Calculated properties

[SCAN+rVV10] Ru4Al3Ge [Pmmm, #47]: ΔH_f = -0.75 eV per atom
[DFT (r2SCAN)] CdHg2Zn2Te5 [R3m, #160] (remark: without LO-TO splitting): maximum zone-center phonon frequency (no LO-TO splitting) = 182 cm-1
[PET-MAD-S 1.6 (machine-learned potential)] AgCu2InSe4 [I-42m, #121], in the AgCd2InSe4 lattice: lowest optical phonon frequency at Γ (imaginary shown as negative) = 45.45 cm-1
[r²SCAN+D3(BJ)] Cs3AuI2 [I4/mmm, #139]: ΔH_f = -1.38 eV per atom
[MS-PBEl] MgFeNi2C [P4/mmm, #123], -1.5% uniaxial deformation along [100], cell otherwise fixed: DOS within ~0.2 eV of E_F = 0.625 states/eV per atom, spin polarization ratio near the Fermi energy = 41.14 %, maximum local spin moment = 1.781 Bohr magnetons
[DFT (PBEsol)] BaHfIrAl [F-43m, #216] (remark: without LO-TO splitting): maximum zone-center phonon frequency (no LO-TO splitting) = 238 cm-1
[PBEsol+D3(BJ)] Cd2Hg2Se3Te [Pm, #6]: ΔH_f = -0.27 eV per atom
[DFT (PBEsol)] Fe2Co [I4/mmm, #139]: volume per atom = 11.1 Å3/atom
[AM05] Mn2W [C2/m, #12] (remark: doubtful: it includes the strain energy of another functional's geometry): ΔH_f = 0.12 eV per atom
[HSE06+D3(BJ)] Ga2Sb2Te5Se [Cm], on the lattice of Ga2Al2Te5Se: calculated electronic band gap = 0.70 eV
[evGW0@r²SCAN] GaAl4N5 [I4/m], +1.5% uniaxial strain along [001]: calculated electronic band gap = 5.08 eV
[MS1] As2Te2Se [P21/m] (remark: doubtful): DOS within ~0.2 eV of E_F = 0.229 states/eV per atom
[r²SCAN+SOC] C49 TiSi2 [Cmcm, #63]: DOS within ~0.2 eV of E_F = 0.245 states/eV per atom
[PBEsol+DMFT] NiWO4 [P2/c], +0.75% biaxial strain in the (010) plane (remark: not the ground state): calculated electronic band gap = 3.23 eV; vs experiment: unstrained NiWO4 (wolframite, P2/c): band gap = 2.97 eV
[HSE06+BSE] LiAlSe2O8 [C2/m]: binding energy of the first direct exciton = 1.745 eV, energy of the first bright exciton = 4.218 eV, index of refraction n at a wavelength of 589 nm accounting for electron-hole attraction = 1.799
[DFT (r2SCAN)] InAlN2 [Pmn21, #31], under uniaxial strain of -1.6% in the [010] direction: longest center-to-vertex distance in the N coordination polyhedron = 2.166 Å, mean transverse strain ε_trans = 0.513 %
[AM05] W2VSi2Ge [Cmmm], on the lattice of Ti2VSi2Ge: DOS within ~0.2 eV of E_F = 0.691 states/eV per atom
[PBEsol+SOC] Li2ReBr2Cl4 [P-1, #2] (remark: not the ground state; doubtful): directionally averaged hole effective mass (harmonic mean) = 1.932 mₑ
[hybrid DFT (HSE06)] PbO2 [I4/m, #87], under uniaxial strain of -4.5% in the [110] direction: calculated smallest direct gap = 1.674 eV, E_strain = 5.298 meV atom⁻¹, stress along the uniaxial loading direction (positive for tension) = -1.923 GPa
[hybrid DFT (HSE06)] Ag2Rh3Zn [P4/mmm, #123] (remark: doubtful): ΔH_f = 0.06 eV per atom
[EV93] ScNiAs [F-43m, #216], in the ScPdAs lattice: maximum local spin moment = 0.000 Bohr magnetons
[hybrid DFT (HSE06)] Hf3FeRh2 [P4/mmm, #123] (remark: doubtful: the cell isn't fully relaxed): volume per atom = 17.0 Å3/atom
[hybrid DFT (HSE06)] BeCu2SiTe4 [I-4, #82]: calculated smallest direct gap = 1.682 eV
[DFT (PBEsol)] Cu5Ge [C2/m, #12]: ΔH_f = -0.02 eV per atom
[MS1] MnIr3 [P2/m]: total magnetic moment per atom = 0.00 μB/atom
[DFT (PBEsol)] L12 Pt3In [Pm-3m], +1.2% uniaxial strain along [001]: volume per atom = 16.0 Å3/atom; vs experiment: unstrained Pt3In (Pm-3m): volume = 15.86 Å³/atom (diffraction)
[PBEsol+U] LiFeF6 [P312, #149], in the LiRuF6 lattice: maximum local spin moment = 2.699 Bohr magnetons
[DFT (PBEsol)] Fe2Pd4CuPt [Cmmm, #65]: volume per atom = 13.7 Å3/atom
[DFT (LDA)] Mg2BeHgTe4 [P-42m] (remark: doubtful): ε_∞ (isotropic average) = 8.248, directionally averaged long-wavelength refractive index = 2.872
[hybrid DFT (HSE06)] Si4Ge3Sn [P3m1, #156]: volume per atom = 22.8 Å3/atom
[DFT (PBEsol)] PbCd2SeTe2 [Cm, #8], +1.5% uniaxial deformation along [010], cell otherwise fixed: E_strain = 1.224 meV atom⁻¹, stress along the uniaxial loading direction (positive for tension) = 0.734 GPa
[hybrid DFT (HSE06)] GaAl2As3 [C2221, #20], in the GaAl2P3 lattice: calculated smallest direct gap = 1.897 eV